PrAg2In (Fm-3m): theory against experiment

Volume
- expt.: 22.13 Å³/atom (diffraction)
- calculated, r²SCAN: 22.6 Å³/atom